Calculations on Si2CGe (11-20) in No. 160 (8.4 Å film) with DFT-PBEsol (remark: doubtful) yield a near-Fermi-level density of states (DOS, window half-width ≈ 0.2 eV) of 0.295 states/eV per atom.
Calculations on the (100) surface of ZrCoH3 in Cmcm (3.5 Å film) with DFT-PBE yield a near-Fermi-level density of states (DOS, window half-width ≈ 0.2 eV) of 0.365 states/eV per atom, a DOS spin polarization near E_F of -2.06 % and a largest atomic spin magnetic moment of 1.159 Bohr magnetons.
Measurements on CoPt (P4/mmm) find an ordered moment of 1.7 μB (powder, for Co, neutron diffraction). With DFT-PBE, we obtain for Bh CoPt in P-6m2 a near-Fermi-level density of states (DOS, window half-width ≈ 0.2 eV) of 0.961 states/eV per atom, an average Fermi velocity of 3.757 10⁵ m/s, a DOS spin polarization near E_F of -64.10 % and a largest atomic spin magnetic moment of 1.886 Bohr magnetons.
Calculations on rutile-type tungsten dioxide (001) (5.3 Å film) with DFT-PBEsol yield a near-Fermi-level density of states (DOS, window half-width ≈ 0.2 eV) of 0.185 states/eV per atom.
Calculations on an isolated sheet of NbS2 (niobium disulfide) in No. 166 (4 layers) with DFT (LDA) yield a near-Fermi-level density of states (DOS, window half-width ≈ 0.2 eV) of 0.554 states/eV per atom.
With DFT-PBE, we obtain for AgAl in P-6m2 a near-Fermi-level density of states (DOS, window half-width ≈ 0.2 eV) of 0.258 states/eV per atom and an average Fermi velocity of 9.948 10⁵ m/s.
Calculations on ordered NiGe0.5Si0.5 (010) in No. 26 (11.3 Å film) with DFT-PBE yield a near-Fermi-level density of states (DOS, window half-width ≈ 0.2 eV) of 0.515 states/eV per atom.
Calculations on Zr2PdZn (110) in No. 123 (4.8 Å film) with DFT-PBE yield a near-Fermi-level density of states (DOS, window half-width ≈ 0.2 eV) of 1.514 states/eV per atom.